[DFT-r2SCAN] trigonal K6Li8Sb3 [P-3m1]: energy of formation = -0.49 eV/atom
[PBEsol with the coupling to phonons] cubic Li2CuAl [F-43m]: Sommerfeld coefficient γ = 4.10 mJ/(mol K²)
[DFT-r2SCAN] monoclinic Ba8SrTe3O18 [P2_1/c]: density = 6.29 g/cm³, energy above competing phases = 6 meV/atom, cohesive energy = 5.05 eV/atom
[an optimally tuned hybrid (PBE-based)] orthorhombic SrHfS3 [Pnma]: tuned share of exact exchange at short range = 32.7 %, spread of the Wannier function that it's tuned on = 2.36 Å²
[DFT-r2SCAN] trigonal NaCuIn2O4 [P-3m1]: energy of formation = -1.60 eV/atom
[r2SCAN+rVV10] Sr5In3 [I4/mcm]: density = 4.16 g/cm³, energy above competing phases = 16 meV/atom, cohesive energy = 2.65 eV/atom, states at Fermi level = 0.73 per eV per atom
[DFT-HSE06] tetragonal LiAlTe2 [I-42d]: computed least direct gap = 3.08 eV
[an optimally tuned hybrid (PBE-based, with a spin-orbit correction)] tetragonal CsSn2Br5 [I4/mcm]: computed excess of the least direct gap over the band gap, by the optimally tuned hybrid = 0.18 eV
[DFT-r2SCAN] tetragonal BaAgIn2Bi [I4mm]: volume = 30.3 Å³/atom
[PBE, from the optical spectrum] tetragonal Y2RuH2 [I4/mmm], wavelength: 633, thickness: 10: plasma energy of the free electrons = 3.43 eV
[DFT-HSE06] GaAlN2 [Pmn21]: net moment = 0.00 μB/atom
[optB86b-vdW] trigonal MgPdS2Cl2 [P-3m1]: density = 3.53 g/cm³, energy above competing phases = 49 meV/atom
[DFT-HSE06] vacancy-ordered double perovskite K2HfCl6: computed band gap = 5.33 eV
[DFT-r2SCAN] monoclinic Sr2Pt3O8 [C2/m]: density = 8.02 g/cm³, cohesive energy = 4.83 eV/atom
[r2SCAN+rVV10] Li3InBr6 [C2/m]: volume = 24.6 Å³/atom
[r2SCAN+rVV10] monoclinic NbO2(ClO2) [Cc]: lowest optical vibration = 37 cm⁻¹, highest vibration at Γ, with the longitudinal shift = 940 cm⁻¹, total width of the hyperbolic ranges = 661 cm⁻¹, lowest polar vibration = 37 cm⁻¹
[DFT-PBEsol] SrAuBi [P63mc]: logarithmic mean energy of the phonons that couple = 7.2 meV, product of λ and the phonons' mean square energy = 7 meV²
[DFT-r2SCAN] ZrCoAs [F-43m]: volume = 16.3 Å³/atom
[r2SCAN, for the best-conducting or the mean polarisation] orthorhombic ordered Sr0.5Ca0.5NbO3 [Pmn2_1]: energy of the lowest plasmon for the best-conducting or the mean polarisation = 2.14 eV
[DFT-PBEsol] cubic NbRu2Zn [Fm-3m]: net moment = 0.00 μB/atom
[r2SCAN+rVV10] HgNiS2 [P21/c] (remark: without LO-TO splitting): top optical phonon = 377 cm-1
[r2SCAN+rVV10] tetragonal NaSrBiI2 [P4/nmm]: density = 5.28 g/cm³, energy above competing phases = 125 meV/atom, cohesive energy = 2.98 eV/atom, states at Fermi level = 0.15 per eV per atom
[r2SCAN+rVV10] rhombohedral NaInSe2 [R-3m]: volume = 23.6 Å³/atom; vs experiment: volume = 23.79 Å³/atom (diffraction)
[DD-r2SCANH with spin-orbit coupling] orthorhombic CsCuS [Cmcm]: computed band gap = 3.54 eV